formula	space group	system	measured	theory	remark	result
SrCu2O2	I41/amd	+3% biaxial strain in the (001) plane	unstrained SrCu2O2 (tetragonal, I41/amd): optical gap 3.3 eV (direct, approximate)	revTPSS	-	calculated band-gap energy 1.75 eV
Ba1 Ca1 O6 Ti2	P4/mmm, no. 123	+4.5% biaxial strain in the (110) plane, other dimensions held	-	r2SCAN	-	CBM effective mass 0.67 m_0
ordered Sn0.5Ge0.5O2	Pnc2, no. 30	-	-	HSE03	-	calculated smallest direct gap 2.478 eV
Ca2CdCr3O9	P21/m	-	-	PBE+U	-	calculated E_CBM − E_VBM over the mesh k-points only (may exceed the true Eg, taken as 0 if below 0.1 eV) 0.00 eV
Al2 La1 O6 Y1	P4/mmm, no. 123	-	-	PBEsol	-	CBM effective mass 0.49 m_0
scandium(III) nitride	P63mc, no. 186	on the lattice of GaN	ScN (Fm-3m): static permittivity 29.5 (film, spectroscopic ellipsometry)	PBE	-	low-frequency dielectric constant 11.3
Ag3 K1 Li4 S4	P-43m, no. 215	-	-	PBE	-	hole effective mass mh* harmonically averaged over directions 0.500 m_0
PtTe	R-3m	-	volume 22.65 Å³/atom (diffraction)	PBE+D3(BJ)	-	V/N 22.2 Å3/atom
Cu3 Se2	Cmm2, no. 35	-3.6% biaxial strain in the (001) plane	unstrained Cu3 Se2 (P-421m): volume 17.54 Å³/atom (diffraction)	PBE	doubtful: it relaxed to a cell whose proportions differ from the given one's by over 8%	V/N 17.4 Å3/atom
Hf1 S4 V1	Pc, no. 7	-	-	AM05+U	-	net magnetization 0.17 μ_B/atom
SrPbZr2O6	P4/mmm	-	-	SCAN	doubtful	hole effective mass mh* harmonically averaged over directions 1.502 m_0
indium monochloride	Cmcm, no. 63	-	density 4.18 g/cm³ (red, 298 K)	PBEsol	-	crystal density 4.524 g/cm^3; average nearest-neighbour interatomic distance 2.826 Å; length of lattice vector a 4.247 Å; lattice constant b 11.90 Å; lattice constant c 4.366 Å; average of the 5 shortest interatomic distances from the Cl site 3.043 Å